PET-OMAD-S (machine-learned potential) gives ordered In$_{0.25}$Al$_{0.75}$N (space group #38) ((001)-plane biaxial strain: +1.5%) a V/N of 12 Å³ per atom.
DFT-r2SCAN gives CsRb$_{2}$BiF$_{6}$ (space group #146) ((0001)-plane biaxial strain: +0.5%) a V/N of 23 Å³ per atom.
PET-OMat-S (machine-learned potential) gives Sc$_{2}$GeS (space group #166) a V/N of 20 Å³ per atom.
LAK gives RuRh (space group #187) a V/N of 14 Å³ per atom.
DFT-PBEsol gives orthorhombic WP ((010)-plane biaxial strain: +1%) a V/N of 14 Å³ per atom. As measured, unstrained WP (Pnma) has a volume of 14.39 Å³/atom (diffraction).
DFT-r2SCAN predicts that Cs$_{2}$K$_{3}$NaH$_{4}$F$_{2}$ (space group #5) has a V/N of 23 Å³ per atom.
PET-OMAD-S+D3(BJ) (machine-learned potential) gives LaAlWO6 (space group P312) a V/N of 13 Å³ per atom.
r²SCAN+D3(BJ)-ATM predicts that NOClF$_{4}$ (space group #108) (at 1.5 GPa) has a V/N of 13 Å³ per atom.
DFT-HSE06 predicts that Pb$_{4}$Hg$_{3}$S$_{6}$Se (space group #160) (at 1 GPa) has a V/N of 31 Å³ per atom.
DFT (LDA) predicts that B$_{3}$AlP$_{3}$As (space group #38) (at 1.5 GPa) has a V/N of 14 Å³ per atom.
DFT-PBEsol gives anti-NiAs-type NbN (-0.75% [1$\bar{1}$00] uniaxial strain) a V/N of 10 Å³ per atom. Measurements on unstrained NbN (P63/mmc) find a volume of 10.55 Å³/atom (diffraction).
DFT-PBEsol predicts that delafossite YCuO$_{2}$ (space group #166) ((0001)-plane biaxial strain: +2.4%) has a V/N of 16 Å³ per atom.
DFT-r2SCAN gives rock-salt AlN ((111)-plane biaxial strain: -0.5%) a V/N of 8 Å³ per atom. In experiments on unstrained AlN (P63mc), the volume is 10.43 Å³/atom (diffraction).
PET-MAD-S 1.6 (machine-learned potential) predicts that lonsdaleite Ge has a V/N of 23 Å³ per atom. When Ge (Fd-3m) is measured, the volume is 22.64 Å³/atom (298 K, diffraction).
DFT-r2SCAN predicts that Ba$_{4}$SiGeO$_{8}$ (space group #31) (at 8 GPa) has a V/N of 15 Å³ per atom.
r²SCAN+SOC predicts that YPd$_{3}$Ga$_{4}$ (space group #123) has a V/N of 18 Å³ per atom.